Simulation summary

Tersoff (force field) predicts that 2H-germanium (+1.2% biaxial strain in the (0001) plane) (remark: without LO-TO splitting) has an ω_max(Γ) of 326 cm-1. As measured, unstrained Ge (4-layer polytype, P63/mmc) has a highest zone-centre phonon of 299 cm⁻¹ (powder, Raman).
PBE+D3(BJ) predicts that HfZrSn2S8 [Pm] (+1% biaxial strain in the (001) plane) has a direction-averaged hole mass mh (harmonic mean) of 0.615 m₀, a strain energy of 1.244 meV atom⁻¹ and an average in-plane stress (σxx + σyy)/2 (tensile > 0) of 0.879 GPa.